DFT results

Compound & Symmetry & Case & Functional & Remark & Volume [Å³/atom] & lab value \\
\hline
tetragonal FeIr6Cu & No. 123 & -2.4% [110] uniaxial strain & r²SCAN & - & 13.6 & - \\
Ag2S3 & R-3m & - & LDA & - & 16.9 & - \\
tetragonal Nb8Ti & No. 139 & - & PET-OMat-S (machine-learned potential) & - & 18.2 & - \\
rhombohedral ScInS2 & No. 160 & - & SevenNet-l3i5 (machine-learned potential) & - & 22.7 & - \\
BaSrZnP2 & Cmc21 & - & LDA & - & 25.4 & - \\
Hf4GaO8 & F-43m & -0.5% biaxial strain in the (001) plane & CHGNet 0.3.0 (machine-learned potential) & - & 15.3 & - \\
Cr3Rh7 & C2/m & - & PBEsol & not the ground state & 13.0 & - \\
orthorhombic lead monoxide & - & - & rev-vdW-DF2 & - & 19.6 & volume 19.08 Å³/atom (diffraction) \\
tetragonal Au2NiSn & No. 123 & - & PBEsol & - & 16.4 & - \\
tetragonal BaAg2GeSi & No. 107 & - & PBEsol & - & 21.5 & - \\
trigonal Ga2TeS & No. 164 & P-3m1 ordering, 17% unlike pairs & LDA & - & 24.7 & - \\
orthorhombic CaIrPb2 & No. 63 & (001) in-plane biaxial strain of +2% & r²SCAN & - & 24.6 & - \\
Cd5MgSe4Te2 & P3m1 & - & PBEsol & - & 29.8 & - \\
orthorhombic Ir2Co3PtAl2 & No. 47 & - & PBEsol & - & 12.7 & - \\
GdMnSi & P4/nmm & - & PBEsol & - & 17.9 & - \\
SnIn2Se2Te2 & I-4m2 & - & MACE-MPA-0 (machine-learned potential) & - & 30.1 & - \\
hexagonal Mn2Fe3Ge & No. 194 & - & PBEsol & - & 11.9 & - \\
orthorhombic HfZr2CoNi2Al3 & No. 38 & (001) in-plane biaxial strain of -1% & HSE06 & - & 15.4 & - \\
rhombohedral In2Ga5Bi7 & No. 160 & - & r²SCAN & - & 33.9 & - \\
triclinic C4H4GaI3N2 & No. 2 & under an applied pressure of 6 GPa & r2SCAN+D3(BJ) & - & 15.0 & C4H4GaI3N2 (P-1) at ambient pressure: volume 19.56 Å³/atom (123 K, diffraction) \\
wurtzite-stannite Cu2HgGeS4 & Pmn21 & - & HSE06 & - & 20.2 & Cu2HgGeS4 (I-42m): volume 19.84 Å³/atom (diffraction) \\
monoclinic Fe3Pd & No. 10 & - & BEEF-vdW & - & 13.2 & Fe3Pd (Pm-3m): volume 13.91 Å³/atom (diffraction) \\
Nb3MoSe2Te6 & P3m1 & - & r2SCAN+rVV10 & - & 25.6 & - \\
tetragonal CrNbF6 & No. 123 & spin polarisation off & mBEEF & - & 15.5 & CrNbF6 (I4/mmm): volume 16.22 Å³/atom (293 K, diffraction) \\